Computed values

PBEsol+D3 predicts that α-cristobalite SiO2 in P41212 (+3% shear strain between [001] and [110]) has a reciprocal of the direction-averaged inverse hole effective mass of 1.652 m_e.
rev-vdW-DF2 predicts that Ge₂Ga₂S₅ in P3̄m1 has a mean density of states in a window of roughly ±0.2 eV centred on EF of 0.102 states/eV per atom.
GGA-PBEsol gives LuGaSn₂ in P4/nmm (remark: without LO-TO splitting) a highest phonon wavenumber at q = 0 (without LO–TO splitting) of 161 1/cm.
LDA (VWN) gives Mn₇Ru in I4/mmm (on the lattice of V7Ru) a mean density of states in a window of roughly ±0.2 eV centred on EF of 2.224 states/eV per atom, a spin polarisation in the vicinity of the Fermi level of 64.70 % and a largest atomic spin magnetic moment of 2.009 Bohr magnetons.
GGA-PBEsol predicts that In3Ga3Al4P6As4 in Cm has a CBM effective mass of 0.10 m_e.
GAM gives WCu₃Al₂ in P6₃/mmc a V/N of 13.6 A^3/atom.
PET-OMAD-S (machine-learned potential) gives RbKHgSb in F4̄3m a V/N of 32.0 A^3/atom.
M06-2X gives Ag₄Hg₂SiGeSe₄Te₄ in C2 a theoretical bandgap of 3.49 eV.
PET-OMat-S (machine-learned potential) predicts that Zr₃Pt₄P₄ in I4̄2m has a ΔEf of -0.77 eV/atom.
GGA-PBEsol gives Ti₇Mn₂ in C2/m a ΔEf of -0.15 eV/atom.
r²SCAN gives La₂PdAl in P4/mmm (remark: doubtful: it relaxed to a cell whose proportions differ from the given one's by over 8%) a lowest Γ-point phonon frequency excluding acoustic modes (imaginary reported as negative) of -47.16 1/cm.
vdW-DF3-opt1 predicts that Au₅NiSb in P4/mmm has a V/N of 18.4 A^3/atom.
r²SCAN gives Mg₅S₂SeTe₂ in Cm a ΔEf of -1.35 eV/atom.
AM05 gives Cs₃BiO₄ in Imm2 a theoretical lowest direct bandgap of 2.158 eV.
r²SCAN gives K2BaIrO4 in I-4m2 (+2% biaxial strain in the (001) plane) a V/N of 18.1 A^3/atom.
r²SCAN gives CoPd₂CuSn₄ in P3m1 a mean density of states in a window of roughly ±0.2 eV centred on EF of 0.536 states/eV per atom.
r²SCAN predicts that ZrHf₄Co in P4/mmm (-2.4% uniaxial strain along [001]) has a V/N of 19.9 A^3/atom.
r2SCAN+rVV10 gives germanium ditelluride (GeTe₂) in P6₃mc a ΔEf of 0.07 eV/atom.
GGA-PBEsol gives GaAl₂PAs₂ in Imm2 (-1% biaxial strain in the (100) plane) a low-frequency dielectric constant of 12.0.
PET-OMat-S (machine-learned potential) gives CrAu₅ in Cmmm a V/N of 17.5 A^3/atom.
revTPSS predicts that LaScOTe₂ in P4/nmm has a mean density of states in a window of roughly ±0.2 eV centred on EF of 0.261 states/eV per atom.
GGA-PBEsol predicts that CoPd₅ in Cmmm (spins 120° spiral) has a theoretical bandgap of 0.00 eV.
LDA gives MnCoTiSi₂ in I4̄m2 (remark: without LO-TO splitting) a highest phonon wavenumber at q = 0 (without LO–TO splitting) of 539 1/cm.
GGA-PBEsol gives Ag₅Au₂SnSb in Imm2 a ΔEf of 0.04 eV/atom.
r²SCAN gives β-iron monoboride a B0 of 228 GPa. In the lab, it shows a bulk modulus of 248 GPa (powder, X-ray diffraction in a diamond anvil cell to 24 GPa).
WC predicts that BaInVF₆ in P3m1 (spins 120° spiral) has a net magnetization of 0.00 μB/atom.
HSE06 predicts that Cs₂FeBrF₆ in I4/mmm (+2.4% uniaxial strain along [110], other dimensions held) has a largest atomic spin magnetic moment of 4.323 Bohr magnetons, an energy difference ΔE with respect to the unstrained lattice of 0.927 meV/atom and a σ (uniaxial, tension positive) of 0.830 GPa.
optB88-vdW predicts that AuAsSe in P21/m has a theoretical bandgap of 0.00 eV.
PBEsol+DMFT predicts that Co₇Ga in I4/mmm has a largest persistent d-electron local moment in the paramagnet of 0.668 Bohr magnetons, a maximum instantaneous local moment of a d shell of 1.585 Bohr magnetons and a quasiparticle mass enhancement of 2.085.
MACE-MPA-0 (machine-learned potential) gives pyrite-type lead(IV) oxide (+4.5% uniaxial strain along [001], other dimensions held) an energy difference ΔE with respect to the unstrained lattice of 17.21 meV/atom and a σ (uniaxial, tension positive) of 8.692 GPa.
HSE06 predicts that IrSbTe in Pmn21 (on the lattice of IrAsTe) has a theoretical bandgap of 0.75 eV.
PET-OMat-S (machine-learned potential) gives ZnCdTe₂ in P4̄m2 (+3% uniaxial strain along [110]) an energy difference ΔE with respect to the unstrained lattice of 2.837 meV/atom and a σ (uniaxial, tension positive) of 0.945 GPa.